compound & space group & case & measured & method & remark & result \\
\hline
D019 Fe$_{3}$Ge & - & - & ordered moment 2 μB (hexagonal kagome, Mn3Sn type, for Fe) & HSE06 & doubtful: the cells may be in different spin or electronic states, so their differences needn't come from the stated change & D(E) averaged from about 0.4 eV below to about 0.4 eV above E$_{F}$ 0.337 states/eV per atom; spin polarisation in the vicinity of the Fermi level -33.60 %; highest spin magnetic moment among all atomic sites 3.105 μB \\
manganese tungsten oxide & P-1, triclinic & - & MnWO4 (P2/c): ordered moment 4.42 μB (for Mn) & HSE06 & - & D(E) averaged from about 0.4 eV below to about 0.4 eV above E$_{F}$ 0.057 states/eV per atom; highest spin magnetic moment among all atomic sites 4.289 μB \\
enargite-type Cu$_{3}$SbS$_{4}$ & - & phosphorus substituting for sulfur (PS) (site 2 of 3), 1 of 16 replaced & - & r2SCAN+SOC & - & D(E) averaged from about 0.4 eV below to about 0.4 eV above E$_{F}$ 0.283 states/eV per atom \\
NbRu2Zn & Immm & - & - & HSE06 & - & D(E) averaged from about 0.4 eV below to about 0.4 eV above E$_{F}$ 0.614 states/eV per atom \\
HfZrCN & P4mm & neutral Hf vacancy (next to 4 C and 2 N), 48-atom cell & - & PBEsol & - & D(E) averaged from about 0.4 eV below to about 0.4 eV above E$_{F}$ 0.238 states/eV per atom \\
Ag$_{3}$SiTe$_{4}$ & I$\bar{4}$2m & iodine substituting for tellurium (ITe), 1 of 16 replaced & - & HSE06 & - & D(E) averaged from about 0.4 eV below to about 0.4 eV above E$_{F}$ 0.429 states/eV per atom \\
TaCuAl$_{6}$ & P4/mmm & zinc substituting for copper (ZnCu), 1 of 4 replaced & - & optB88-vdW & - & D(E) averaged from about 0.4 eV below to about 0.4 eV above E$_{F}$ 0.490 states/eV per atom \\
La$_{2}$MnIr$_{3}$P$_{4}$ & P$\bar{4}$m2 & neutral phosphorus vacancy (VP) (site 1 of 3), 30-site supercell & - & r2SCAN & - & D(E) averaged from about 0.4 eV below to about 0.4 eV above E$_{F}$ 0.437 states/eV per atom; spin polarisation in the vicinity of the Fermi level 6.40 %; net magnetic moment of the simulation cell (spin only) 10.47 μB; highest spin magnetic moment among all atomic sites 3.633 μB \\
Ba2TiNbO6 & Fm-3m & neutral Ba vacancy, 40-atom cell & - & r2SCAN & - & D(E) averaged from about 0.4 eV below to about 0.4 eV above E$_{F}$ 0.180 states/eV per atom \\
WMo$_{2}$Al$_{8}$ & C2/m & mercury substituting for aluminum (HgAl) (next to 8 Al, 3 Mo and 1 W), 1 of 24 replaced & - & HSE12s & - & D(E) averaged from about 0.4 eV below to about 0.4 eV above E$_{F}$ 0.195 states/eV per atom \\
L12 titanium trialuminide & - & zinc substituting for aluminum (ZnAl), 1 of 24 replaced & - & r2SCAN+rVV10 & - & D(E) averaged from about 0.4 eV below to about 0.4 eV above E$_{F}$ 0.498 states/eV per atom \\
La$_{2}$Ir$_{4}$Sn$_{3}$Ge & P$\bar{4}$m2 & neutral iridium vacancy (VIr) (site 3 of 3), 30-site supercell & - & optB88-vdW & - & D(E) averaged from about 0.4 eV below to about 0.4 eV above E$_{F}$ 0.562 states/eV per atom \\
TiCoAl & Cmcm & neutral titanium-on-aluminum antisite defect (TiAl), 36-site supercell & - & PBEsol & - & D(E) averaged from about 0.4 eV below to about 0.4 eV above E$_{F}$ 0.849 states/eV per atom \\
TaV$_{2}$SnS$_{8}$ & P2/m & aluminum substituting for vanadium (Al$_\text{V}$) (site 2 of 2), 1 of 4 replaced & - & r2SCAN+D3(BJ)-ATM & - & D(E) averaged from about 0.4 eV below to about 0.4 eV above E$_{F}$ 0.305 states/eV per atom; spin polarisation in the vicinity of the Fermi level 75.19 %; net magnetic moment of the simulation cell (spin only) 3.977 μB; highest spin magnetic moment among all atomic sites 1.585 μB \\
MgCuSb & Cmc2$_{1}$ & - & - & HISS & - & D(E) averaged from about 0.4 eV below to about 0.4 eV above E$_{F}$ 0.061 states/eV per atom \\
Ta$_{2}$W$_{2}$S$_{7}$Te & P1 & neutral tungsten vacancy (VW) (5-fold site), 24-site supercell & - & r2SCAN & - & D(E) averaged from about 0.4 eV below to about 0.4 eV above E$_{F}$ 0.333 states/eV per atom \\
Ca$_{2}$RhAl$_{3}$ & P6$_{3}$/mmc & neutral calcium vacancy (VCa), 36-site supercell & - & r2SCAN+D3(BJ)-ATM+SOC & - & D(E) averaged from about 0.4 eV below to about 0.4 eV above E$_{F}$ 0.487 states/eV per atom \\
ZrNbMo$_{2}$Cr$_{4}$C$_{4}$ & I4mm & - & - & LDA & - & D(E) averaged from about 0.4 eV below to about 0.4 eV above E$_{F}$ 0.652 states/eV per atom \\
SrPt$_{2}$B & P3$_{2}$12 & gallium substituting for boron (GaB), 1 of 9 replaced & - & r2SCAN & - & D(E) averaged from about 0.4 eV below to about 0.4 eV above E$_{F}$ 0.344 states/eV per atom \\
Zr$_{3}$Ti$_{3}$Au$_{2}$ & Pmm2 & - & - & r2SCAN+D3(BJ)+SOC & - & D(E) averaged from about 0.4 eV below to about 0.4 eV above E$_{F}$ 0.987 states/eV per atom \\
Bi2Te3-type diindium tritelluride & - & titanium substituting for indium (TiIn), 1 of 14 replaced & - & LDA & - & D(E) averaged from about 0.4 eV below to about 0.4 eV above E$_{F}$ 0.397 states/eV per atom \\
TaCuGe2 & P4/nmm & - & - & LDA & - & D(E) averaged from about 0.4 eV below to about 0.4 eV above E$_{F}$ 0.274 states/eV per atom \\
W$_{2}$TiMoS$_{8}$ & Pmm2 & arsenic substituting for sulfur (AsS) (next to 2 Mo and 1 W), 1 of 32 replaced & - & GAM & - & D(E) averaged from about 0.4 eV below to about 0.4 eV above E$_{F}$ 0.393 states/eV per atom \\
Ti$_{2}$NiAl$_{3}$ & P6$_{3}$/mmc & - & - & HSE06 & - & D(E) averaged from about 0.4 eV below to about 0.4 eV above E$_{F}$ 0.321 states/eV per atom; spin polarisation in the vicinity of the Fermi level -17.52 %; highest spin magnetic moment among all atomic sites 1.189 μB \\
Sc$_{3}$P$_{2}$ & Pnma & arsenic substituting for phosphorus (AsP) (8-fold site), As doping level: 12.5% & - & PBEsol & - & D(E) averaged from about 0.4 eV below to about 0.4 eV above E$_{F}$ 0.764 states/eV per atom \\
TaVPd$_{6}$ & P4/mmm & hafnium substituting for tantalum (Hf$_\text{Ta}$), 1 of 4 replaced & - & HSE06 & - & D(E) averaged from about 0.4 eV below to about 0.4 eV above E$_{F}$ 0.147 states/eV per atom; net magnetic moment of the simulation cell (spin only) 8.046 μB; highest spin magnetic moment among all atomic sites 2.055 μB \\
γ-molybdenum monocarbide & - & tin substituting for molybdenum (SnMo), 1 of 18 replaced & - & r2SCAN+SOC & - & D(E) averaged from about 0.4 eV below to about 0.4 eV above E$_{F}$ 0.277 states/eV per atom \\
InGaSb$_{2}$ & R3m & - & - & BEEF-vdW & - & D(E) averaged from about 0.4 eV below to about 0.4 eV above E$_{F}$ 0.063 states/eV per atom \\
Ti$_{4}$CoPd & P4/mmm & neutral cobalt vacancy (VCo), 24-site supercell & - & r2SCAN+rVV10 & - & D(E) averaged from about 0.4 eV below to about 0.4 eV above E$_{F}$ 0.802 states/eV per atom; spin polarisation in the vicinity of the Fermi level 2.50 %; net magnetic moment of the simulation cell (spin only) 0.993 μB; highest spin magnetic moment among all atomic sites 1.302 μB \\
Mn2FeB2 & P4/mbm & neutral B vacancy, 40-atom cell & - & r2SCAN & - & D(E) averaged from about 0.4 eV below to about 0.4 eV above E$_{F}$ 0.494 states/eV per atom; spin polarisation in the vicinity of the Fermi level 24.91 %; net magnetic moment of the simulation cell (spin only) 52.52 μB; highest spin magnetic moment among all atomic sites 2.550 μB \\
ScNi$_{2}$Zn & P4/mmm & neutral scandium vacancy (VSc), 32-site supercell & - & HSE12 & - & D(E) averaged from about 0.4 eV below to about 0.4 eV above E$_{F}$ 0.273 states/eV per atom \\
HfTi5AlC3 & R3m & neutral Ti interstitial, 40-atom cell & - & r2SCAN+SOC & - & D(E) averaged from about 0.4 eV below to about 0.4 eV above E$_{F}$ 0.501 states/eV per atom \\